Computed values

Ag4CuF5 [I4/m] | r2SCAN | volume 14.1 Å³/atom
K2UO4 [I4/mmm] | r2SCAN | volume 17.8 Å³/atom; vs measured: volume = 17.62 Å³/atom (diffraction)
tetragonal cuprous sulfide | r2SCAN | volume 14.6 Å³/atom; vs measured: volume = 15.02 Å³/atom (diffraction)
ordered In1.5Ga0.5O3 [Cmc21] | r2SCAN | volume 12.1 Å³/atom
Cs2LiNbS4 [P-1] | r2SCAN+rVV10 | volume 30.4 Å³/atom; vs measured: volume = 30.37 Å³/atom (diffraction)
PbTe [Pm-3m] | r2SCAN+rVV10 | volume 31.1 Å³/atom; vs measured: PbTe (Fm-3m): volume = 33.36 Å³/atom (120 K, diffraction)
B2 HfRu [Pm-3m] | r2SCAN | volume 16.9 Å³/atom; vs measured: volume = 16.77 Å³/atom (diffraction)
β-K2Hg3Ge2S8 | r2SCAN+rVV10 | volume 25.6 Å³/atom; vs measured: volume = 25.76 Å³/atom (293 K, diffraction)
wolframite-type gallium niobate | r2SCAN | volume 10.6 Å³/atom; vs measured: GaNbO4 (C2): volume = 12.59 Å³/atom (diffraction)
Sc2VO4(AsO4) [I-4m2] | r2SCAN | volume 11.6 Å³/atom
PrAlH6 [R-3m] | r2SCAN | volume 9.4 Å³/atom
Ag2PtF6 [R-3] | r2SCAN+rVV10 | volume 13.6 Å³/atom
AgZn2GaO4 [I-42m] | r2SCAN | volume 12.6 Å³/atom
low-temperature 2H-barium manganite | r2SCAN+U | volume 13.8 Å³/atom; vs measured: volume = 13.46 Å³/atom (diffraction)
SrAlSiH [P3m1] | r2SCAN | volume 19.1 Å³/atom
La3MgAlS7 [P63] | r2SCAN | volume 23.2 Å³/atom
ZnNiSnF6 [P312] | r2SCAN+U | volume 13.9 Å³/atom
Pb7Cl2F12 [P-6] | r2SCAN | volume 17.2 Å³/atom; vs measured: volume = 17.36 Å³/atom (diffraction)
AgBiF5 [C2/c] | r2SCAN | volume 18.1 Å³/atom
CrVAsO6 [P42nm] | r2SCAN+U | volume 9.6 Å³/atom
Nb3O5 [Cc] | r2SCAN | volume 11.9 Å³/atom
SrRu3O12 [R3c] | r2SCAN | volume 19.8 Å³/atom
Ba3V2S8 [R-3m] | r2SCAN+rVV10 | volume 25.8 Å³/atom
SrVO3 [P4/mbm] | r2SCAN+U | volume 11.5 Å³/atom; vs measured: SrVO3 (Pm-3m): volume = 11.33 Å³/atom (diffraction)
ZnGaAlTe4 [I-4] | r2SCAN+rVV10 | volume 30.3 Å³/atom
UO2F2 [R-3m] | r2SCAN+rVV10 | volume 15.3 Å³/atom; vs measured: volume = 16.03 Å³/atom (diffraction)
SCBO [I-42m] | r2SCAN | volume 12.3 Å³/atom; vs measured: volume = 12.21 Å³/atom (100 K, diffraction)
Zn3WN4 [I-42m] | r2SCAN | volume 12.1 Å³/atom
Cd2ZnO3 [Imm2] | r2SCAN | volume 14.6 Å³/atom
TbRe2SiC [Cmcm] | r2SCAN | volume 15.5 Å³/atom
γ′-TiCo3 | r2SCAN | volume 11.5 Å³/atom; vs measured: volume = 11.38 Å³/atom (diffraction)
pyrochlore samarium dititanate | r2SCAN | volume 12.2 Å³/atom